Formula & Symmetry & System & Method & Remark & Result & measured \\
\hline
Mg3 O4 Zn1 & Pm-3m, No. 221 & - & DD-RSH-CAM with spin-orbit coupling & - & calculated DD-RSH-CAM minimum direct gap minus fundamental gap 0.83 eV & - \\
Cl1 O4 Pb1 Re1 & Pmn21, No. 31 & - & G0W0@r2SCAN (with r2SCAN's spin-orbit coupling added) & - & smallest direct bandgap in single-shot GW (G₀W₀) with spin–orbit effects 5.44 eV; calculated G0W0+SOC direct–fundamental gap difference 0.09 eV & - \\
Ti2Sn & P63/mmc & - & r2SCAN+rVV10 & the magnetic order is undecided & net spin moment 0.0 μB per atom & - \\
NiSc7Br12 & R-3 & - & Boltzmann equation in r2SCAN & - & r2SCAN BTE coherent share of κ_lat at 300 K 13.00 %; mode-averaged phonon linewidth normalized by frequency at 300 K with the r2SCAN meta-GGA 2.6 % & - \\
Fe1 Sb2 Sc6 & P-62m, No. 189 & - & r²SCAN & - & atomic volume 22 Å^3/atom & volume = 21.81 Å³/atom (diffraction) \\
As1 In1 Te1 Zn1 & R3m, No. 160 & - & r2SCAN+rVV10 & - & phonon thermal conductivity κph in the direction where it is highest, from the Boltzmann equation with r2SCAN at 300 K 13.14 W m-1 K-1 & - \\
Al4 Fe5 Ga1 & P4/mmm, No. 123 & - & r2SCAN+DMFT at 600 K with a fixed double counting, paramagnetic, with an assumed rate for phonons & - & DMFT resistivity at 600 K 99 μΩ cm; DFT+DMFT thermopower S(600 K) -6.9 μV/K & - \\
Ca2In2O5 & Pnma & - & r²SCAN & - & net spin moment 0.0 μB per atom & - \\
Mg1 P2 Sn1 & I-42d, No. 122 & - & DD-RSH-CAM with spin-orbit coupling & - & calculated E_gap 2.2 eV & - \\
ZrSiS (zirconium silicon sulfide) & P4/nmm, No. 129 & - & r²SCAN & - & G 93 GPa; Young modulus 226 GPa & - \\
Cu2 S3 Si1 & Cmc21, No. 36 & temperature: 600, carriers: electrons, doping: 19 & r²SCAN & - & longitudinal modulus M passed to AMSET 141 GPa & - \\
Ba1 O12 S4 Sc2 & P-1, No. 2 & - & r2SCANh & - & electronic dielectric constant 2.98; lowest Γ-point optical vibrational wavenumber 35 1/cm; highest phonon frequency at Γ with the non-analytical term correction 1091 1/cm & - \\
NaCa3Si2N5 & C2/c & - & r²SCAN & - & atomic volume 13 Å^3/atom & - \\
Li2 O2 Pt1 & Immm, No. 71 & - & r2SCAN+rVV10 & - & phonon thermal conductivity κph in the direction where it is highest, from the Boltzmann equation with r2SCAN at 300 K 28.37 W m-1 K-1 & - \\
Ba2 Ni1 Si3 & P-62m, No. 189 & - & r²SCAN & - & calculated E_gap 0.0 eV & - \\
Cu3 Nb1 S2 Se2 & Cmm2, No. 35 & - & HSE & - & calculated E_gap 2.3 eV & - \\